First-principles data

Q: What does M06-SX give for monoclinic Pb2YNbO6 (C2/m)?
A: The calculated direct gap Eg,dir is 3.494 eV and the median optical excitation energy is 7.283 eV.

Q: What does HSE give for trigonal In4NPBi2 (P3m1) (P = 2 GPa) (remark: doubtful)?
A: The electronic density of states near the Fermi level (within about 0.2 eV) is 0.364 states/eV per atom.

Q: What does r²SCAN+rVV10 give for hexagonal Nb3Se2Te4 (P-6m2)?
A: The mean atomic volume is 26.4 Å³/atom.

Task: estimate the vdW-DF3-opt1 result for C3H12GaN (R3m).
Answer: mean atomic volume 8.9 Å³/atom
Experimentally, it has a volume of 9.78 Å³/atom (150 K, diffraction).

Q: What does r²SCAN+D3(BJ)-ATM give for hexagonal V2CSb (P63/mmc) ((0001)-plane biaxial strain: +3%)?
A: The mean atomic volume is 13.8 Å³/atom.

Q: What does SG4 give for trigonal CaSnTeO6 (P312)?
A: The me* is 0.42 m_e.

Task: estimate the PET-OMat-S (machine-learned potential) result for hexagonal Sc6MnAs2 (P-62m).
Answer: K0 71 GPa

Q: What does LDA (VWN) give for tetragonal Ni2AuZn (P4/mmm) (P = 7.5 GPa)?
A: The calculated band gap Eg is 0.00 eV.

Q: What does r²SCAN give for monoclinic AlTaNb2W4 (C2/m)?
A: The mean atomic volume is 16.5 Å³/atom.

Task: estimate the r²SCAN+D3(BJ) result for trigonal Sn4S4SeTe3 (P3m1) ((0001)-plane biaxial strain: -1%).
Answer: lattice constant a 3.800 Å, cell length c 25.46 Å, density ρ 5.553 g cm⁻³, mean nearest-neighbor separation 2.700 Å, shortest bond length from Sn to its first coordination sphere 2.606 Å and maximum first-shell Sn–neighbour separation r_max 2.893 Å

Q: What does LDA give for trigonal SrZrWO6 (P312) (remark: doubtful)?
A: The hole eff. mass (directional harmonic avg.) is 3.062 m_e.

Task: estimate the PET-OMat-S (machine-learned potential) result for tetragonal CeLi2In (P4/mmm) (ordered, space group P4/mmm, 33% unlike pairs).
Answer: energy per atom referenced to the Fm-3m atomic arrangement 176.2 meV atom⁻¹

Task: estimate the HSE result for MgCdTe2 (Amm2) (+1% uniaxial strain along [010]).
Answer: mean atomic volume 35.4 Å³/atom

Q: What does LDA give for K2CuAuI6 (I4/mmm) (remark: doubtful: the gap is so narrow that the bands may be inverted)?
A: The me* is 0.17 m_e.

Q: What does r²SCAN give for Ti2BN (Cmcm) (+3% uniaxial strain along [010])?
A: The mean atomic volume is 10.3 Å³/atom.

Task: estimate the HSE06+D3(BJ) result for orthorhombic C5H10CdN4O4S2 (P212121) (P = 6 GPa).
Answer: calculated band gap Eg 5.17 eV